Q: What does PET-OMat-S (machine-learned potential) give for V2MoNiSi2 in R3m (remark: without LO-TO splitting)?
A: The highest phonon wavenumber at q = 0 (without LO–TO splitting) is 393 cm⁻¹.

Q: What does LDA give for SnZnS2 in P-6m2 (at 1 GPa) (remark: doubtful: the gap is so narrow that the bands may be inverted)?
A: The electron band mass is 0.48 m_0.

Q: What does GFN1-xTB (tight binding) give for ordered W0.5Mo0.5S2 in P-6m2 (+0.75% biaxial strain parallel to (0001)) (remark: doubtful: it relaxed to a cell whose proportions differ from the given one's by over 8%)?
A: The softest optical mode frequency at q = 0 (negative if unstable) is 22.34 cm⁻¹.

As measured, Cs (Im-3m) has a bulk modulus of 2 GPa (300 K).
Task: estimate the r²SCAN result for cesium in Im-3m.
Answer: bulk modulus K 2 GPa

Task: estimate the PBE result for ordered Hf0.25Zr0.75S2 in P1 (remark: doubtful: it includes the strain energy of another functional's geometry).
Answer: formation energy from the elements -1.51 eV/atom

Q: What does revPBE give for TiTaC2 in R3m (+2% biaxial strain in the (0001) plane)?
A: The calculated band gap Eg is 0.00 eV.

As measured, unstrained SiC (3-layer polytype, F-43m) has a highest zone-centre phonon of 795 cm⁻¹ (Raman).
Task: estimate the PET-OMAD-S+D3(BJ) (machine-learned potential) result for 4H-silicon carbide (-1.2% biaxial strain parallel to (0001)) (remark: without LO-TO splitting).
Answer: highest phonon wavenumber at q = 0 (without LO–TO splitting) 931 cm⁻¹

Task: estimate the r²SCAN result for TiIrSi2 in P21/m (-1% biaxial strain in the (001) plane).
Answer: maximum first-shell Ir–neighbour separation r_max 2.572 angstrom and strain perpendicular to the (001) plane 1.286 %

Q: What does PET-OMAD-S+D3(BJ) (machine-learned potential) give for RbKHgO2 in I4mm?
A: The volume is 21.4 A^3/atom.

Experimentally, unstrained InGaO3 (β-Ga2O3 type, C2/m) has a band gap of 3.3 eV (approximate).
Q: What does HSE06@PBE give for InGaO3 in R32 (-2.25% (0001) biaxial strain, out-of-plane dimension fixed)?
A: The calculated direct band gap is 3.385 eV.

Task: estimate the PBE result for TiSiC2 in P6_3mc (keeping the HfSiC2 lattice).
Answer: hole eff. mass (directional harmonic avg.) 1.070 m_0

Q: What does MACE-MPA-0 (machine-learned potential) give for ZrTaN2 in P-3m1?
A: The softest optical mode frequency at q = 0 (negative if unstable) is 94.60 cm⁻¹.

Task: estimate the SevenNet-l3i5 (machine-learned potential) result for Mn2ZrTiO6 in R3.
Answer: softest optical mode frequency at q = 0 (negative if unstable) 137.5 cm⁻¹

Task: estimate the PBE result for Ga5AlP6 in P3m1 (+0.5% biaxial strain in the (0001) plane).
Answer: softest optical mode frequency at q = 0 (negative if unstable) 49.12 cm⁻¹

Q: What does PBEsol give for Pt6BiSb in I4mm (remark: doubtful)?
A: The mean density of states in a window of roughly ±0.2 eV centred on EF is 0.245 states/eV per atom.

Task: estimate the PET-OMat-S (machine-learned potential) result for ZrNbCN in P4/mmm (+3.6% biaxial strain parallel to (001)).
Answer: volume 12.5 A^3/atom

Q: What does LDA give for CrVO3 in R3c (under +3% shear between [1-100] and [11-20])?
A: The magnetization M is 0.20 μB per atom.

Task: estimate the PBE result for ZrSi7C8 in P3m1.
Answer: calculated direct band gap 1.024 eV

Q: What does r²SCAN give for Ta4C3N in Pm-3m (remark: doubtful)?
A: The mean density of states in a window of roughly ±0.2 eV centred on EF is 0.317 states/eV per atom.

Task: estimate the r²SCAN result for Zr3TaAl2C2 in P3m1 (-1.5% uniaxial deformation along [0001]).
Answer: volume 16.4 A^3/atom

Q: What does PBEsol give for Co3NiSi4 in R3 (+1.5% (0001) biaxial strain, out-of-plane dimension fixed)?
A: The mean density of states in a window of roughly ±0.2 eV centred on EF is 0.397 states/eV per atom, the strain energy is 7.733 meV per atom and the average in-plane normal stress (+ tensile, − compressive) is 7.593 GPa.

In the lab, unstrained EuTiO3 (perovskite, slightly tetragonal at low temperature, I4/mcm) shows a saturation moment per atom of 1.346 μB (powder, SQUID magnetometry).
Task: estimate the LDA result for EuTiO3 in I4/mcm (-1.2% biaxial strain in the (001) plane).
Answer: magnetization M 1.36 μB per atom

Q: What does PBE+D3(BJ) give for HfTaSSe3 in P3m1?
A: The bulk modulus K is 41 GPa.

Task: estimate the LDA result for Nb2TiVO8 in Pmmm.
Answer: electron spin polarization in an energy window around EF 42.98 % and maximum local spin moment 1.452 μB